Simulation summary

compound & space group & system & method & remark & average volume per atom [Å^3/atom] & lab value \\
\hline
Mn$_4$Ta$_2$O$_9$ & P$\bar{3}$c1 & - & PBE+U & - & 12.1 & - \\
BaPd$_2$Bi$_2$ & P4/mmm & - & MACE-MPA-0 (machine-learned potential) & doubtful: it relaxed to a cell whose proportions differ from the given one's by over 8% & 28.6 & - \\
BaMnZn$_2$ & P4/mmm & NM calculation & DFT (PBEsol) & - & 18.6 & - \\
ZrMo$_2$O$_8$ & C2/c & [100] axis strained uniaxially by +1% & DFT (PBE) & - & 13.5 & unstrained ZrMo2O8 (C2/c): volume = 13.00 Å³/atom (diffraction) \\
ordered Ga$_{0.2}$Al$_{0.8}$As & Imm2 & [001] axis strained uniaxially by +1% & DFT-LDA & - & 22.5 & - \\
Ag$_2$NiSn & Pm & - & MACE-MPA-0 (machine-learned potential) & - & 17.3 & - \\
LiC & Immm & - & MACE-MPA-0 (machine-learned potential) & - & 11.7 & volume = 11.99 Å³/atom (diffraction) \\
ordered Cd$_{0.5}$Hg$_{0.5}$O & P4/mmm & - & SevenNet-l3i5 (machine-learned potential) & - & 14.4 & Cd0.5Hg0.5O (C2/m): volume = 15.04 Å³/atom (diffraction) \\